Calculated properties

crystal, symmetry, system, theory, remark, result, expt.
Pd3Co4, P3m1, -, AM05, doubtful: it includes the strain energy of another functional's geometry, E_form 0.10 eV atom⁻¹, -
VZr2Te6, C2/m, "atomically thin sheet, N = 2 layers", r2SCAN+rVV10, -, net spin moment 0.18 Bohr magnetons per atom, -
V4CrMn3, P4/mmm, "Nb substituting for Cr, 1 in 4", r2SCAN+rVV10, -, ΔE_sub 0.87 eV, -
Hf2Nb2WC5, R3m, "N substituting for C (next to 3 Hf and 3 W), 1 in 20", r2SCAN, -, lattice parameter a 3.195 Å; c lattice constant 39.06 Å; average of the 6 shortest interatomic distances from the doping site 2.330 Å; relative change in volume per atom 0.063 %, -
RuMg2H4, Cmcm, "Na_Mg defect, 1 in every 16 substituted", r2SCAN+D3(BJ), -, ΔE_sub 1.57 eV, -
InGaAs2, R-3m, "(11-20) surface, 9.6 Å film", r2SCAN+SOC, -, density of states within about 0.2 eV of the Fermi energy 0.173 states/eV per atom, -
ordered Mg0.5Zn0.5Te, Pmn21, -, HSE06, -, atomic volume 31.3 Å^3/atom, -
VTa2N3, P-6m2, -, HSE06, -, density of states within about 0.4 eV of the Fermi energy 0.042 states/eV per atom, -
(110) β-Ni2P2O7 surface, -, d_slab = 5.0 Å, HSE06, not the ground state, IP 8.23 eV, -
(110) AlZn2La3 surface, P4/mmm, d_slab = 13.0 Å, optB88-vdW, -, density of states within about 0.2 eV of the Fermi energy 0.865 states/eV per atom, -
CuGe, P63/mmc, "neutral Cu vacancy, 32-atom cell, Ge-rich", r2SCAN, -, defect formation enthalpy ΔHf 0.93 eV, -
(100) Al2GaAs3 surface, Pmn21, d_slab = 8.0 Å, HSE06, -, IP 5.71 eV, -
(110) MoV2Si surface, Ama2, d_slab = 7.7 Å, PBEsol, -, computed electronic band gap 0.00 eV, -
HgBa2S3, Pnma, "O_S defect (site 1 of 3), 1 in every 24 substituted", HSE06, -, computed largest energy gap near the Fermi level 2.181 eV; computed electronic gap between occupied and empty levels 2.181 eV, -
(100) Mo5NbTa2 surface, I4/mmm, d_slab = 11.2 Å, SG4, -, density of states within about 0.2 eV of the Fermi energy 0.746 states/eV per atom, -
WTiCN, P3, "neutral v_Ti defect (site 1 of 3), 36-atom supercell, referenced to the pure elements", PBEsol, -, defect formation enthalpy ΔHf 6.99 eV, -
BiLaO2Te, I4mm, -, r2SCAN, -, E_form -2.11 eV atom⁻¹, -
(010) fergusonite NbLuO4 surface, C2/c, d_slab = 5.4 Å, HSE06, -, CBM depth below vacuum 2.60 eV, -
HgBa2AsSb, P-1, "neutral v_As defect, 30-atom supercell, referenced to the pure elements", r2SCAN, -, defect formation enthalpy ΔHf 1.89 eV, -
Y2Cs2S3Te, P3m1, -, r2SCAN, -, electron band mass 0.51 m_e, -
(11-20) ordered ScP0.5As0.5 surface, R-3m, d_slab = 3.8 Å, HISS, -, IP 5.30 eV, -
(001) Sn4Ni2Co surface, C2/m, d_slab = 15.0 Å, SevenNet-0 (machine-learned potential), -, surface energy σ 0.63 J/m², -
Cu3BaO4, Cmmm, -, r2SCAN, -, lattice parameter a 5.508 Å; cell length b 10.97 Å; c lattice constant 3.954 Å, "a = 5.5, b = 10.98, c = 3.92 Å (diffraction, on the paper's own axes)"
In2AuNi3, P-6m2, "neutral Au_In defect (9-fold site), 36-atom supercell, referenced to the pure elements", PBEsol, -, defect formation enthalpy ΔHf 1.24 eV, -
AlGa5NP5, Pm, "Zn_Ga defect (site 4 of 5), 1 in every 10 substituted", HSE06, doubtful: it includes the strain energy of another functional's geometry, ΔE_sub 1.36 eV, -
(11-20) ZnNiBe6 surface, R-3m, d_slab = 7.3 Å, SG4, -, work function Φ 4.93 eV, -
PtSSe, Cm, "atomically thin sheet, N = 2 layers", optB88-vdW, doubtful, CBM depth below vacuum 4.88 eV, -
Ru4TiSiGe2, Pmmm, -, MACE-MPA-0 (machine-learned potential), -, E_form -0.52 eV atom⁻¹, -
SiS, Cmc21, -, r2SCAN+D3(BJ), -, lattice parameter a 3.311 Å; cell length b 13.57 Å; c lattice constant 3.930 Å; mass density 2.262 g/cm^3; average nearest-neighbor distance 2.151 Å; mean layer spacing 6.786 Å, SiS (phase not stated): density 1.853 g/cm³ (288 K)
CoCaTeO6, P312, "neutral Li_i defect, 27-atom supercell, referenced to the pure elements", optB88-vdW, doubtful: it includes the strain energy of another functional's geometry, defect formation enthalpy ΔHf -3.88 eV, -
ordered Sb3Te1.5Se0.5, Pm, -, PET-MAD-S 1.6 (machine-learned potential), -, "isotropic shear modulus μ (Hill approximation) 16.68 GPa; polycrystalline Young's modulus (Hill) 44.23 GPa; maximum phonon frequency at Γ (simulation cell) 156.2 1/cm; polycrystalline Poisson's ratio ν (Hill average) 0.325; longitudinal wave speed cL in a polycrystal 3.164 km s⁻¹; speed of sound (shear waves, polycrystal) 1.610 km s⁻¹", -
AuCuCa2, Cmmm, -, vdW-DF3-opt1, -, density of states within about 0.4 eV of the Fermi energy 0.635 states/eV per atom, -